Simulation summary

Calculations on VNiPt (Ama2, orthorhombic) with r²SCAN yield a crystallographic density Dx of 13.03 g/cm3, a decomposition energy (negative if stable) of 40 meV atom⁻¹, an E_coh of 5.44 eV per atom and an electronic DOS g(EF) of 0.62 per eV per atom.
Calculations on Cs₂Bi₆O₃S₆Cl₂ (C2/m, monoclinic) with HSE yield a calculated smallest direct gap of 1.28 eV.
With r²SCAN, we obtain for Ca2Mo3O8 (P63mc) an elastic shear modulus of 45 GPa and an elastic modulus (E) of 123 GPa.
Calculations on Mg₇Be₁₅Ga₂Te₂₄ (P1, triclinic) with HSEsol yield a calculated E_gap of 1.16 eV.
Calculations on Ca2Si3O8 (P21/c) with HSE yield an average volume per atom of 13.5 Å³/atom.
With r²SCAN, we obtain for LuZrGa₄ (Imm2, orthorhombic) an average volume per atom of 18.1 Å³/atom.
With HSE, we obtain for K₉Hg₅TlTe₅ (P1, triclinic) a calculated E_gap of 1.71 eV.
Experiment gives LiGaSe2 (I-42d) a band gap of 3.4 eV (powder, optical band gap). With HSE, we obtain for chalcopyrite lithium gallium selenide a calculated smallest direct gap of 3.24 eV.
With HSE, we obtain for LaAg3O6 (P21/m) a calculated E_gap of 2.42 eV.
Calculations on Sc₂Ti₂C₃ (R3̄m, rhombohedral) with r²SCAN yield an average volume per atom of 13.2 Å³/atom.
With r2SCAN+DMFT at 600 K with a fixed double counting, we obtain for LaNi4Ru (Cmmm) (double counting: fixed, kelvin: 600) a relative DMFT spectral weight of the magnetic ions at the poorer gap edge (taken as 0 for no gap or a gap set by a wide band) of 0.00 %.
With HSE, we obtain for NaLiZnSnS4 (I-4) a calculated smallest direct gap of 2.76 eV.
Calculations on Cs12Zn5GeSe12 (P1) with HSE yield a calculated smallest direct gap of 2.88 eV and a calculated energy gap including spin-orbit interaction of 2.83 eV.
Calculations on an YMg₄Cu(110) slab (Cmmm, orthorhombic) with r²SCAN (remark: on (110), nearest to Mg) yield a ΔE‡_diss from H₂(g) (r²SCAN) of 0.6 eV and an ETS for H₂ dissociation in r2SCAN of 0.60 eV.
With r2SCAN+rVV10, we obtain for KGaGe (P4/nmm, tetragonal) a mean specific surface energy of the Wulff polyhedron of 0.34 J m-2, a surface area fraction of the dominant form on the equilibrium crystal shape of 57 %, a flatness of the crystal's equilibrium form of 2.54, an elongation of the equilibrium crystal habit of 1, a degree of sphericity of the equilibrium crystal habit of 0.77 and a formation energy at a particle size of 5 nm of -0.144 eV per atom.
With r2SCAN+rVV10, we obtain for NaSn₂Sb₂ (R3̄m, rhombohedral) a net magnetic moment μ of 0.00 Bohr magnetons per atom.
With r²SCAN, we obtain for YAgSn (F4̄3m, cubic) a crystallographic density Dx of 6.93 g/cm3, a decomposition energy (negative if stable) of 47 meV atom⁻¹, an E_coh of 4.04 eV per atom and an electronic DOS g(EF) of 0.12 per eV per atom.
Calculations on CrSb₂O₆ (C2/c, monoclinic) with r2SCAN+U yield a B0 of 172 GPa.
With r²SCAN, we obtain for Hf₆Os₇Ga₁₆ (Fm3̄m, cubic) a crystallographic density Dx of 12.55 g/cm3, an E_coh of 5.17 eV per atom and an electronic DOS g(EF) of 0.388 per eV per atom.
With r²SCAN, we obtain for Os4Ir (I4/m) an average volume per atom of 14.1 Å³/atom.
With r2SCAN+U, we obtain for Cu₂NiMn₃O₈ (C2/m, monoclinic) an average volume per atom of 11.8 Å³/atom.
Measurements on the (111) surface of Cu2O (Pn-3m) find an ionisation energy of 5.78 eV ((111) face, 90 K, 6 eV laser photoemission). Calculations on the (111) surface of Cu2O (Pn-3m) with r2SCAN+U+rVV10 yield a valence band maximum below the vacuum level of 5.59 eV.
Calculations on CaDyCo₂Si₂ (P4/nmm, tetragonal) with a learned potential, on slabs that it relaxed and DFT didn't yield a weighted surface energy ⟨γ⟩ from the Wulff construction (slabs optimised with an ML potential, not with DFT) of 1.03 J m-2, a percentage area of the dominant form in the equilibrium habit, from slabs optimised with a machine-learned interatomic potential and not DFT of 53 %, an equilibrium crystal shape (ECS) flatness (slabs relaxed by ML potential, not DFT) of 2.55, an elongation of the Wulff polyhedron based on surface slabs relaxed by a machine-learned force field instead of DFT of 1 and a Wulff shape sphericity (MLIP-relaxed slabs, no DFT relaxation) of 0.80.
With r2SCANh, we obtain for NiGa₁₆TiSn₆O₄₀ (P1, triclinic) a heat of formation of -1.95 eV per atom.
With HSE06, as a correction to r2SCAN+rVV10, we obtain for a Li₄HgCdSn₂S₈(010) slab (P1, triclinic) a HSE06 E_vac − E_VBM at the most stable surface of 6.83 eV and an electron affinity χ calculated with HSE06 of 3.84 eV.
Calculations on LiAlSi2O6 (C2/c) with HSE yield a calculated smallest direct gap of 7.64 eV.
With G0W0@r2SCAN, we obtain for BaTiN2 (P4/nmm) a calculated G0W0 band gap of 1.85 eV.
With r2SCAN+rVV10, we obtain for LiGeSiN₃ (Cc, monoclinic) a heat of formation of -0.94 eV per atom.
With r²SCAN, we obtain for KLaVO₄ (P4/nmm, tetragonal) a crystallographic density Dx of 5.02 g/cm3, a decomposition energy (negative if stable) of 30 meV atom⁻¹ and an E_coh of 5.94 eV per atom.
With r²SCAN, we obtain for a Sr₂Pd₂Pt(011) slab (Immm, orthorhombic) a work function of 2.67 eV.
With HSE, we obtain for Ba₄Sc₃NpO₁₂ (Im3̄m, cubic) a calculated E_gap of 0.98 eV.
With r2SCAN+rVV10, we obtain for LiBi₃O₃SICl (P2₁/m, monoclinic) an average volume per atom of 20.0 Å³/atom.